Computed values

1. Tl₃TaSe₄ (thallium tantalum selenide) (I4̄3m), at the lattice parameters of Tl₃TaS₄: SOGGA11 (remark: without LO-TO splitting) top optical phonon 276 cm-1
2. RbPtO6I (P312), -0.8% biaxial strain in the (11-20) plane: PBEsol (remark: without LO-TO splitting) top optical phonon 648 cm-1
3. tetragonal SiS2 (I-42d), +2.25% shear strain between [110] and [001]: r2SCAN (remark: without LO-TO splitting) top optical phonon 547 cm-1; vs measured: unstrained SiS2 (bulk chain structure of edge-sharing tetrahedra, Ibam): highest zone-centre phonon = 630 cm⁻¹ (Raman)
4. CaO (burnt lime): PBEsol (remark: without LO-TO splitting) top optical phonon 273 cm-1; vs measured: highest zone-centre phonon = 295 cm⁻¹ (infrared dielectric response)
5. AgNb₃O₈ (C2/c): HSE06 (remark: without LO-TO splitting) top optical phonon 917 cm-1
6. scheelite-type barium molybdate(VI) (I4₁/a), biaxially strained by +1.5% in the (001) plane: r2SCAN (remark: without LO-TO splitting) top optical phonon 903 cm-1; vs measured: unstrained BaMoO4 (I41/a): highest zone-centre phonon = 892 cm⁻¹ (spontaneous Raman)
7. Ag3Al (Imm2): r2SCAN (remark: without LO-TO splitting) top optical phonon 236 cm-1
8. Co₄Cu₅ (I4/mmm): EAM (force field) (remark: without LO-TO splitting) top optical phonon 256 cm-1
9. Sr₂BiTaO₆ (Fm3̄m): PET-OMat-S (machine-learned potential) (remark: without LO-TO splitting) top optical phonon 813 cm-1
10. TiNi2 (Fd-3m), +1.6% uniaxial strain along [001], other dimensions held: EAM (force field) (remark: without LO-TO splitting) top optical phonon 393 cm-1
11. ZnLaAg₂ (R3̄m): WC (remark: without LO-TO splitting) top optical phonon 190 cm-1
12. CsScS₂ (P6₃/mmc), ε = -4.5% along [11̄00], all other strain components zero: LDA (remark: without LO-TO splitting) top optical phonon 393 cm-1